With CHGNet 0.3.0 (machine-learned potential), we obtain for CrN in No. 139 (-4.5% isotropic strain within the (001) plane) an E_strain of 25.60 meV atom⁻¹ and a half-trace of the in-plane stress tensor (compression negative) of -11.34 GPa. Calculations on Ti2CaSrO6 in No. 121 ((001) in-plane biaxial strain of -3.6%, no out-of-plane cell relaxation) with rigid-ion Morse (force field) yield an E_strain of 39.94 meV atom⁻¹ and a half-trace of the in-plane stress tensor (compression negative) of -16.69 GPa. With GFN1-xTB (tight binding), we obtain for Pb4SSeTe2 in R3m an atomic volume of 27 Å3/atom. Calculations on SnHfPb2O6 in No. 123 (same cell size and shape as Pb2TiSnO6) with DFT-r2SCAN yield a hole eff. mass (directional harmonic avg.) of 0.497 m₀. In experiments on Ni (Fm-3m), the C12 is 151 GPa, the C44 is 124.7 GPa (single crystal, 293 K, adiabatic) and the ordered moment is 0.6 μB (for Ni, reduced to saturation at 0 K). Calculations on Ni with DFT-PBEsol yield a C12 of 186.6 GPa, a C44 of 149.3 GPa and a largest single-site spin moment (m_max) of 0.701 Bohr magnetons. With LAK, we obtain for YAs3O8 in No. 8 a hole eff. mass (directional harmonic avg.) of 2.338 m₀. Calculations on NbVO4 in No. 115 (same cell size and shape as ScNbO4) with DFT-PBEsol yield an avg. NN distance r_NN of 1.974 Å and a mean distance d_avg of the 4 nearest atoms from the V site of 1.988 Å. With PET-OMat-S+D3(BJ) (machine-learned potential), we obtain for ZnMgSiGeO6 in No. 146 ((0001) in-plane biaxial strain of +3%, no out-of-plane cell relaxation) an E_strain of 26.30 meV atom⁻¹ and a half-trace of the in-plane stress tensor (compression negative) of 13.92 GPa. Calculations on AlZn in No. 166 with revPBE yield a density of states within about 0.2 eV of the Fermi energy of 0.328 states/eV per atom and a ⟨v_F⟩ of 14.18 10⁵ m/s. With rev-vdW-DF2, we obtain for Ge4S2SeTe in No. 6 a hole eff. mass (directional harmonic avg.) of 0.672 m₀. With MACE-MPA-0 (machine-learned potential), we obtain for HfTa2NbO8 in Imm2 (+1.6% biaxial strain in the (100) plane) an E_strain of 9.247 meV atom⁻¹ and a half-trace of the in-plane stress tensor (compression negative) of 7.342 GPa. Experiment gives Mg0.5Zn0.5O (alloy, P63mc) a band gap of 4.5 eV (film). Calculations on ordered Mg0.5Zn0.5O in No. 156 (-1.5% isotropic strain within the (0001) plane) with GW (G0W0 from PBEsol) yield a computed bandgap of 3.6 eV. With DFT-PBEsol, we obtain for a two-dimensional structure of VWS2Te2 a net magnetic moment μ of 0.0 μ_B/atom. Measurements on TiCoLa2O6 (P21/c) find an ordered moment of 2.88 μB (for Co, 1.5 K, neutron powder diffraction). Calculations on TiCoLa2O6 in No. 123 with TPSS yield a density of states within about 0.2 eV of the Fermi energy of 0.113 states/eV per atom, a spin polarisation in the vicinity of the Fermi level of 55.85 % and a largest single-site spin moment (m_max) of 0.790 Bohr magnetons. Calculations on MnFe2Ni3 in P4/mmm (+0.5% biaxial strain in the (001) plane) with DFT-PBE yield a density of states within about 0.2 eV of the Fermi energy of 1.061 states/eV per atom, a spin polarisation in the vicinity of the Fermi level of 6.27 %, a largest single-site spin moment (m_max) of 2.667 Bohr magnetons, an E_strain of 0.632 meV atom⁻¹ and a half-trace of the in-plane stress tensor (compression negative) of 0.101 GPa. With Stillinger-Weber (force field), we obtain for a two-dimensional structure of MoSe2 (+1% uniaxial strain along the shortest lattice vector) an E_strain of 1.013 meV atom⁻¹ and a σ_2D (uniaxial, tensile positive) of 1.018 N/m. With DFT-r2SCAN, we obtain for anti-Ruddlesden-Popper Ca4Sb2O (-2% isotropic strain within the (001) plane) a softest optical mode frequency at q = 0 (negative if unstable) of 36.83 cm^-1. Calculations on HfPd5 in F-43m (at 10 GPa) with DFT-PBE yield an atomic volume of 16 Å3/atom. Calculations on ScInN2 in P4/mmm (+3% uniaxial strain along [001], other dimensions held) with PBE+D3(BJ)-ATM (remark: without LO-TO splitting) yield a highest optical phonon frequency at Γ of 458 cm^-1. Calculations on SnTiBa2O6 in No. 99 with DFT-r2SCAN yield a computed bandgap of 2.7 eV. With PET-OMat-S+D3(BJ) (machine-learned potential), we obtain for BiSbSeTe2 in R3m (+1.2% biaxial strain in the (0001) plane) an atomic volume of 31 Å3/atom. In the lab, BaCO3 (Pnma) shows a density of 4.3 g/cm³ (synthetic). With DFT-PBEsol, we obtain for BaCO3 in No. 155 a crystallographic density D_x of 3.869 g/cm^3, an avg. NN distance r_NN of 1.575 Å, an a-axis lattice constant of 5.375 Å, a cell length c of 10.15 Å and a shortest distance between barium and a neighbouring atom of 2.684 Å. Calculations on ordered Mg0.75Cd0.25 in No. 221 (under uniaxial strain of +2.4% in the [001] direction) with CHGNet 0.3.0 (machine-learned potential) yield a softest optical mode frequency at q = 0 (negative if unstable) of 56.67 cm^-1. Calculations on AgCs2SbBr6 double perovskite with DFT-PBEsol (remark: without LO-TO splitting) yield a highest optical phonon frequency at Γ of 173 cm^-1. Calculations on GaScCu2O4 in No. 164 with r2SCAN0 yield a computed bandgap of 3.3 eV. With DFT-PBE, we obtain for TiTl2F6 in No. 164 an atomic volume of 17 Å3/atom. With PET-MAD-S 1.6 (machine-learned potential), we obtain for ordered TaSe0.5S0.5 in No. 187 a C44 of 116.7 GPa, a Poisson's ratio (Voigt–Reuss–Hill average) of 0.341, a longitudinal wave velocity of the polycrystalline aggregate of 4.335 km/s, a shear sound speed (polycrystalline) of 2.128 km/s and a Debye temperature from elastic constants of 281.0 K. With PBE+D3(BJ), we obtain for WPBr in No. 187 a formation energy of 0.1 eV/atom. In experiments on unstrained ZnS (phase not stated), the density is 4.09 g/cm³ (300 K). In experiments on unstrained ZnS (wurtzite 10H, P63mc), a = 3.824, c = 31.2 Å. Calculations on 10H-ZnS in No. 186 (under uniaxial strain of -2% in the [1-100] direction) with DFT-PBEsol yield an a-axis lattice constant of 3.737 Å, a cell length c of 31.06 Å, a crystallographic density D_x of 4.248 g/cm^3, an avg. NN distance r_NN of 2.308 Å, a shortest S–neighbor distance in the first coordination shell of 2.307 Å and a distance from sulfur to the furthest atom in its first coordination sphere of 2.320 Å. Calculations on Cu3Al in No. 25 with PET-OMat-S (machine-learned potential) yield an atomic volume of 12 Å3/atom. With DFT-PBE, we obtain for Zr2NbCN2 in No. 107 a ρ × λ parallel to the c axis of 22.76 10⁻¹⁶ Ω m². With PBE0, we obtain for AlBNAs in No. 187 a computed lowest direct bandgap of 1.647 eV.